DFT results

## RuSi2 (ruthenium silicide) in No. 12
r2SCAN meta-GGA results
magnetization M: 0.00 μB/atom

## Hf24PbSi15 in Imm2
r2SCAN meta-GGA results
magnetization M: 0.00 μB/atom

## perrierite-type Ti5Sr4Si4O22 in No. 12
r2SCAN+U results
magnetization M: 0.00 μB/atom

## Ag8Hg3PdSn4Se16 in Cm
r2SCAN+rVV10 results
magnetization M: 0.00 μB/atom

## Pd6Ag3Te (palladium silver telluride) in No. 11
r2SCAN meta-GGA results
magnetization M: 0.00 μB/atom

## α-nickel diarsenide
r2SCAN meta-GGA results
magnetization M: 0.00 μB/atom

## Sc6Co5Ru intermetallic in No. 71
r2SCAN meta-GGA results
magnetization M: 0.00 μB/atom

## tsumoite (bismuth monotelluride)
r2SCAN+D4 results
magnetization M: 0.00 μB/atom

## CuZn2AlSe4 in I-42m
HSE06 hybrid DFT results
magnetization M: 0.00 μB/atom

## Zn2Sb2O7 in C2/c
r2SCAN meta-GGA results
magnetization M: 0.00 μB/atom

## CaAg2O4 (calcium silver oxide) in No. 88
r2SCAN+U results
magnetization M: 0.00 μB/atom

## Ti2TcRh intermetallic in No. 225
r2SCAN meta-GGA results
magnetization M: 0.00 μB/atom

## K3Ta3O12B2 in No. 189
r2SCAN meta-GGA results
magnetization M: 0.00 μB/atom

## Nd5Ni2Sb (neodymium nickel antimonide) in No. 140
r2SCAN meta-GGA results
remark: 4f moments left out
magnetization M: 0.00 μB/atom

## Ba4CoRe2O12 (barium cobalt rhenium oxide) in No. 166
r2SCAN meta-GGA results
remark: the magnetic order is undecided
magnetization M: 0.16 μB/atom
experimental value: saturation moment per atom 0.08421 μB (powder, 1.8 K, SQUID saturation magnetization)

## BaGd2CuO5 in Pnma
r2SCAN meta-GGA results
magnetization M: 0.00 μB/atom

## wurtz-stannite GaCd2AgS4
r2SCAN meta-GGA results
magnetization M: 0.00 μB/atom

## Mg4Cu intermetallic in No. 87
OFR2 results
magnetization M: 0.00 μB/atom

## RbClF in No. 139
r2SCAN+rVV10 results
magnetization M: 0.00 μB/atom

## LiPd3 intermetallic in No. 221
r2SCAN meta-GGA results
magnetization M: 0.00 μB/atom

## rosiaite-type calcium metaantimonate
HSE06 hybrid DFT results
magnetization M: 0.00 μB/atom

## Ca5Nb5O17 in Pnnm
r2SCAN meta-GGA results
magnetization M: 0.00 μB/atom

## PtVO4 (platinum vanadium oxide) in No. 65
r2SCAN+U results
magnetization M: 0.00 μB/atom

## Cs2MgTe2 in Ibam
r2SCAN meta-GGA results
magnetization M: 0.00 μB/atom

## AgBiS2 (silver bismuth sulfide) in No. 62
r2SCAN+rVV10 results
magnetization M: 0.00 μB/atom

## AsS (arsenic monosulfide) in No. 60
r2SCAN+D4 results
magnetization M: 0.00 μB/atom

## 4H-germanium
r2SCAN meta-GGA results
magnetization M: 0.00 μB/atom

## Co2RuSn3 intermetallic in No. 51
r2SCAN meta-GGA results
magnetization M: 0.00 μB/atom

## TmBi2O4I in P4/mmm
r2SCAN meta-GGA results
remark: 4f moments left out
magnetization M: 0.00 μB/atom

## Lu2PtSi2 (lutetium platinum silicide) in No. 12
r2SCAN meta-GGA results
magnetization M: 0.09 μB/atom

## InGeTe in No. 166
r2SCAN meta-GGA results
magnetization M: 0.00 μB/atom

## chalcopyrite MgSiSb2
r2SCAN+rVV10 results
magnetization M: 0.00 μB/atom